Calculated properties

When Sn2PN3 (space group P21) is calculated with DFT-LDA, the cell volume per atom is 13.2 Å^3/atom.
When BeSiSb2 (space group Aem2) is calculated with DFT (PBEsol), the cell volume per atom is 24.3 Å^3/atom.
When BaCaScNbO6 (space group R3) is calculated with SevenNet-0 (machine-learned potential), the cell volume per atom is 13.8 Å^3/atom.
When Rb2MoOCl5 (space group I4mm) (+2% (110) biaxial strain) is calculated with SevenNet-l3i5 (machine-learned potential), the cell volume per atom is 30.0 Å^3/atom.
We ran r2SCAN meta-GGA on trilithium phosphate (space group I-42m) and found that its cell volume per atom is 9.5 Å^3/atom. Experiment gives Li3PO4 (Pnma) a volume of 9.85 Å³/atom (diffraction).
When K2BaSnI6 (space group R3) (pressurized to 1 GPa) is calculated with PET-OMat-S+D3(BJ) (machine-learned potential), the cell volume per atom is 44.4 Å^3/atom.
We ran MACE-MPA-0 (machine-learned potential) on Mo3RuCN (space group Imm2) (+0.5% uniaxial strain along [100]) and found that its cell volume per atom is 12.1 Å^3/atom.
When C16H4Br4N4 (space group P-1) is calculated with PET-OMAD-S+D3(BJ) (machine-learned potential) (remark: doubtful: it relaxed to a cell whose proportions differ from the given one's by over 8%), the cell volume per atom is 12.9 Å^3/atom.
We ran r2SCAN meta-GGA on Pb2SnSiSb4 (space group I-4) (pressurized to 3 GPa) and found that its cell volume per atom is 26.9 Å^3/atom.
We ran PET-OMat-S (machine-learned potential) on FeTl3 (space group P42/mnm) and found that its cell volume per atom is 24.8 Å^3/atom.
When ordered GaSe0.5S0.5 (space group P21/m) is calculated with PET-OMAD-S+D3(BJ) (machine-learned potential), the cell volume per atom is 21.7 Å^3/atom.
We ran DFT-LDA on Hf6CrSn2 (space group P-62m) and found that its cell volume per atom is 19.8 Å^3/atom.
We ran HSE06 hybrid DFT on ordered Mg0.5Cd0.5S (space group Cm) and found that its cell volume per atom is 24.1 Å^3/atom.
We ran HSE06 hybrid DFT on Au2GaSn2 (space group Cmc21) (under uniaxial strain of -2.4% in the [010] direction) and found that its cell volume per atom is 24.1 Å^3/atom.
We ran HSE06 hybrid DFT on BaSrCo4C4 (space group I422) and found that its cell volume per atom is 16.6 Å^3/atom.
When In5GaAlP7 (space group R3m) (-2.4% (0001) biaxial strain) is calculated with r2SCAN meta-GGA, the cell volume per atom is 23.3 Å^3/atom.
When indium(III) antimonide (+0.8% (110) biaxial strain) is calculated with DFT (PBEsol), the cell volume per atom is 34.6 Å^3/atom. As measured, unstrained InSb (F-43m) has a volume of 34.12 Å³/atom (diffraction).
When HfTa6Nb2 (space group P-3m1) is calculated with DFT (PBEsol), the cell volume per atom is 18.0 Å^3/atom.
When Hf2Zr2CN3 (space group R-3m) is calculated with LAK, the cell volume per atom is 12.3 Å^3/atom.
When LuPdAl (space group Pnma) is calculated with PET-OMAD-S (machine-learned potential), the cell volume per atom is 18.6 Å^3/atom.
We ran r2SCAN meta-GGA on TaTi3C2Ge2 (space group Pmm2) (under uniaxial strain of -0.8% in the [001] direction) and found that its cell volume per atom is 14.2 Å^3/atom.
We ran DFT (PBEsol) on Hf2GaC (space group R3m) (pressurized to 4 GPa) and found that its cell volume per atom is 15.5 Å^3/atom.
We ran HSE06+D3(BJ) on C8H18N2O4 (space group C2/m) (at 2 GPa) and found that its cell volume per atom is 7.4 Å^3/atom. As measured, C8H18N2O4 (C2/m) at ambient pressure has a volume of 8.38 Å³/atom (298 K, diffraction).
We ran rev-vdW-DF2 on Al2TeS4 (space group C2/m) and found that its cell volume per atom is 23.1 Å^3/atom.
When ZrAu3 (space group Pmmn) (-3% (010) biaxial strain) is calculated with HSE06 hybrid DFT, the cell volume per atom is 17.9 Å^3/atom.
We ran HSE06 hybrid DFT on CaSn2Te3 (space group P-3m1) (+2% (0001) biaxial strain) and found that its cell volume per atom is 33.3 Å^3/atom.
When Pb3SnSe4 (space group C2/m) (pressurized to 2 GPa) is calculated with vdW-DF-cx, the cell volume per atom is 28.0 Å^3/atom.
When trititanium aluminide (space group P63/mmc) is calculated with r2SCAN-L, the cell volume per atom is 16.5 Å^3/atom. In the lab, it shows a volume of 16.72 Å³/atom (300 K, diffraction).
When FeSeO (space group P21/c) (-2.4% (100) biaxial strain) is calculated with DFT (PBEsol), the cell volume per atom is 11.2 Å^3/atom.
When C4H5N3O2 (space group P1) (under uniaxial strain of +3% in the [100] direction) is calculated with HSE06+D3, the cell volume per atom is 9.6 Å^3/atom. Experimentally, unstrained C4H5N3O2 (P1) has a volume of 9.69 Å³/atom (105 K, diffraction).
When Y3Ni4Pb4 (space group Immm) is calculated with DFT (PBEsol), the cell volume per atom is 20.2 Å^3/atom.
When Al5BNP3As2 (space group Pm) (+1% (100) biaxial strain) is calculated with r2SCAN meta-GGA, the cell volume per atom is 17.9 Å^3/atom.